Simulation summary

Q: What does r2SCAN meta-GGA give for orthorhombic barium yttrium indium selenide (Ba2YInSe5) in Cmc21 (+1% (001) biaxial strain)?
A: The cell volume per atom is 31 Å^3/atom.
Experiment gives unstrained Ba2YInSe5 (Cmc21) a volume of 29.37 Å³/atom (153 K, diffraction).

Q: What does MACE-MPA-0 (machine-learned potential) give for tetragonal strontium manganese silicide (SrMnSi2) in I4/mmm?
A: The cell volume per atom is 21 Å^3/atom.

Task: estimate the GGA-PBE result for monoclinic intermetallic Ti3Ni3Al2 in Pm (+1% strain applied along the [001] axis).
Answer: near-Fermi-level density of states (DOS, window half-width ≈ 0.2 eV) 0.882 states/eV per atom

Q: What does DFT-LDA give for RuCo2Si6 in P-3m1?
A: The near-Fermi-level density of states (DOS, window half-width ≈ 0.2 eV) is 0.349 states/eV per atom.

Task: estimate the HSE06 hybrid DFT result for BaFeO3 in Pm-3m (+2.25% shear strain between [001] and [110]).
Answer: calculated electronic band gap 0.0 eV

Task: estimate the GGA-PBE result for tetragonal hafnium zirconium oxide (Hf3ZrO8) in I-42m (remark: doubtful).
Answer: directionally averaged hole effective mass (harmonic mean) 1.254 m_e

Q: What does GGA-PBE give for orthorhombic intermetallic KSr2Ni8Sn3 in Pnnm?
A: The unit-cell parameter a is 10.90 Å, the cell length b is 12.29 Å and the lattice parameter c is 4.131 Å.

Q: What does MACE-MPA-0 (machine-learned potential) give for hexagonal cadmium indium hafnium oxide (CdIn2HfO6) in P-6m2 (remark: without LO-TO splitting)?
A: The highest optical phonon frequency at Γ is 606 cm⁻¹.

Task: estimate the GGA-PBEsol result for rhombohedral lithium zirconium molybdenum oxide (Li2ZrMoO6) in R3 (external pressure of 2.5 GPa).
Answer: calculated direct band gap 2.656 eV

Q: What does WC give for YPtIn in P-62m?
A: The cell volume per atom is 21 Å^3/atom.

Task: estimate the optB88-vdW result for hexagonal indium gallium sulfide (InGaS2) in P63mc.
Answer: minimum optical phonon frequency ω_min at the Γ point (imaginary modes negative) -84.88 cm⁻¹

Q: What does HSE06+D3(BJ) give for monoclinic lutetium gallium aluminum oxide (LuGaAl2O6) in Cm?
A: The calculated direct band gap is 4.981 eV.